Computed values

## Hf3TiC2N2 (space group Pmm2, #25)
optB88-vdW results
V/N: 12 Å³/atom

## Y3Zn (space group P4/mmm, #123)
PBEsol results
electronic DOS in a window of about ±0.4 eV centered on the Fermi energy: 1.235 states/eV per atom

## Cu3Sn (space group P63/mmc), +0.75% shear strain between [1-100] and [11-20]
r2SCAN results
mean nearest-neighbor separation: 2.608 Å
shortest center-to-vertex distance in the Sn coordination polyhedron: 2.721 Å
longest Sn–neighbour distance in the first coordination sphere: 2.779 Å

## TiPtAuAg (space group I-4m2, #119)
EAM (force field) results
arithmetic mean of the Voigt and Reuss shear moduli: 32.09 GPa
E_Hill: 89.74 GPa
C11: 170.6 GPa
C12: 135.3 GPa
C13: 136.5 GPa
C33: 167.4 GPa

## RbNa2BN2 (space group I4/mmm)
rev-vdW-DF2 results
softest optical mode frequency at q = 0 (negative if unstable): 80.98 cm⁻¹

## ordered Sn0.25Ge0.625Si0.125 (space group R3m, #160)
HSE03 results
V/N: 26 Å³/atom

## wolframite-type MgWO4 (space group P2/c), +0.8% biaxial strain in the (001) plane
r2SCAN results
remark: without LO-TO splitting
highest Γ-point phonon frequency: 914 cm⁻¹
observed: unstrained MgWO4 (wolframite, P2/c): highest zone-centre phonon = 916.8 cm⁻¹ (highest Raman-active mode (Ag); infrared modes not listed, Raman spectroscopy)

## LaAuAgGe2 (space group I-4m2)
r2SCAN results
E_f: -0.6 eV/atom

## Mg2ScSn (space group P4/mmm, #123), +1.2% biaxial strain parallel to (001)
CHGNet 0.3.0 (machine-learned potential) results
remark: without LO-TO splitting
highest Γ-point phonon frequency: 143 cm⁻¹

## CuPt-ordered In0.5Al0.5P (space group R3m, #160), pressurized to 6 GPa
GW (G0W0 from PBEsol) results
calculated direct gap Eg,dir: 2.712 eV
observed: In0.5Al0.5P (zincblende random alloy, F-43m): smallest direct gap = 2.6 eV (film, low-temperature optical absorption)

## SrMg2Zr2O7 (space group Imm2, #44)
HSE06 results
calculated direct gap Eg,dir: 5.394 eV

## SiC (space group I212121), -0.5% biaxial strain in the (001) plane
r2SCAN results
calculated band-gap energy: 0.0 eV
observed: unstrained SiC (α, P63mc): band gap = 3.03 eV

## CdZn2Se3 (space group P3m1), at 1.5 GPa
HSE06 results
softest optical mode frequency at q = 0 (negative if unstable): 37.41 cm⁻¹

## InGaAl2O6 (space group R-3)
r²SCAN+D3(BJ) results
electron effective mass: 0.34 mₑ

## Cd4Al2PNO4 (space group Cm)
r2SCAN results
mean interatomic distance between nitrogen and its 2 nearest neighbouring atoms: 1.873 Å
mean interatomic distance between phosphorus and its 2 nearest neighbouring atoms: 2.315 Å

## BeZn3Se4 (space group I-42m)
HSE06+BSE results
index of refraction at 589 nm (excitons included): 2.804